At the r2SCAN level, Rb3ZnH5 (I4/mcm) shows a ΔE_f of -0.31 eV per atom.

Experiment gives PbI2 (P-3m1) a band gap of 2.55 eV (a direct gap, at about 4 K, from the exciton series). According to HSE06, PbI2 (P63/mmc) has a calculated bandgap of 2.64 eV.

According to VASP (PBE, half hole), the NC–Si–S–Si–F surface dimer under −0.5% strain has a N 1s core-level shift of -1.06 eV and a Si 2p core-level shift of the right atom of 1.37 eV.

According to r2SCAN, HfNF(111) surface (Fdd2) has a specific surface energy of 1.05 J/m².

At the r2SCAN level, YNi2As2 (P4/nmm) shows a ΔE_f of -0.85 eV per atom.

At the DD-r²SCANH with spin-orbit coupling level, orthorhombic CaHfO3 (Pnma) shows a lowest direct band-to-band transition energy minus band gap in DD-r2SCANH of 0.00 eV.

At the r2SCAN level, SrSnWO5 (Pnma) shows a ΔE_f of -2.36 eV per atom.

When YRh (Pm-3m) is measured, the formation enthalpy is -152 kJ/mol (298 K, high temperature calorimetry). According to r²SCAN+rVV10, B2 YRh has a ΔE_f of -0.86 eV per atom.

According to r2SCAN, SrMgS2(10-14) surface (R-3m) has a specific surface energy of 0.41 J/m².

At the r2SCAN level, Be4P6N12S (I-43m) shows a Young's modulus (Y) of 277 GPa.

At the r2SCAN level, layered LiCrO2 (R-3m) shows a ΔE_f of -2.43 eV per atom.

According to r2SCAN, Li4Ca2MgSi2N6 (C2/m) has a crystal density of 2.83 g/cm3, an E_hull (compound itself excluded from the hull) of -12 meV per atom and a cohesion energy of 4.49 eV per atom.